Computed values

DFT-r2SCAN gives L10 AuCu (uniaxial strain ε = +2% along [110]) a computed band gap E_g of 0.0 eV. SevenNet-l3i5 (machine-learned potential) gives ScTi [P-3m1, no. 164] (2/2 superlattice) a B_0 of 96 GPa. DFT (LDA) gives ordered In0.5Al0.5P0.5Sb0.5 [P21/m, no. 11] a mean atomic volume of 22 Å³ per atom. DFT (LDA) predicts that In4PN2Sb [P-4m2, no. 115] has a minimum optical phonon frequency ω_min at the Γ point (imaginary modes negative) of 32.72 cm-1. DFT-HSE06 gives PdCu4 [I4/m, no. 87] a formation energy per atom of -0.1 eV atom⁻¹. DFT-r2SCAN gives In4BiSb3 [P-43m, no. 215] (+2.4% [001] uniaxial strain, lateral dimensions fixed) (remark: without LO-TO splitting) a highest-frequency Γ mode without LO–TO splitting of 162 cm-1. HSE12s gives Pd2PtSn [P4/mmm, no. 123] a computed band gap E_g of 0.0 eV. HSEsol predicts that Mo2N [Pmmn, no. 59] has a near-Fermi-level density of states (DOS, window half-width ≈ 0.2 eV) of 0.267 states/eV per atom. r²SCAN+SOC predicts that K2AcSbS4 [P2/m, no. 10] has a formation energy per atom of -1.5 eV atom⁻¹. rVV10 gives Sn3Te4 [R-3m, no. 166] a near-Fermi-level density of states (DOS, window half-width ≈ 0.2 eV) of 0.631 states/eV per atom. DFT-HSE06 predicts that Mg2LaHgP3 [P63/mmc, no. 194] has a computed E_g (direct) of 0.471 eV, a hole effective mass m_h* harmonically averaged over directions of 0.070 m_0, a Hill shear modulus of 35.21 GPa, an aggregate Young's modulus Y (VRH) of 89.76 GPa, a c11 of 137.5 GPa and a c12 of 50.18 GPa. DFT-HSE06 predicts that AlAsO4 [Cmmm, no. 65] has an electron band mass of 0.33 m_0. PET-OMat-S (machine-learned potential) predicts that BaRuAs [P4/nmm] (-2% biaxial strain in the (001) plane) has a minimum optical phonon frequency ω_min at the Γ point (imaginary modes negative) of 60.90 cm-1. DFT-r2SCAN gives LiNbO3-type ZnSnO3 (uniaxial strain ε = +1.5% along [1-100]) an a-axis length of 5.322 Å, a unit cell dimension c of 13.96 Å, a D_calc of 6.822 g cm⁻³, an average nearest-neighbor distance of 2.004 Å, a shortest bond length from Sn to its first coordination sphere of 2.038 Å and a longest Sn–neighbour distance in the first coordination sphere of 2.114 Å. When unstrained ZnSnO3 (R3c) is measured, a = 5.262, c = 14.003 Å (powder). r²SCAN+D3(BJ) predicts that Sn2ZrSe6 [R-3, no. 148] ((0001) biaxial strain, ε = -1.2%) has a mean atomic volume of 26 Å³ per atom. EV93 gives In2Al3As3Sb2 [Imm2] a hole effective mass m_h* harmonically averaged over directions of 0.183 m_0.